Simulation summary

| Compound | Space group | System | Functional | Volume per atom [Å3/atom] | observed |
|---|---|---|---|---|---|
| TiZrS4 | P-3m1 | - | CHGNet 0.3.0+D3(BJ) (machine-learned potential) | 20.5 | - |
| M'-yttrium orthotantalate | - | +2.4% biaxial strain in the (010) plane | PET-OMAD-S (machine-learned potential) | 12.4 | unstrained YTaO4 (P2/c): volume 12.25 Å³/atom (diffraction) |
| Zr3TiSi4 | Pm | -3% uniaxial strain along [010] | PBEsol | 16.4 | - |
| HfVS4 | P-4m2 | - | PBEsol | 18.0 | - |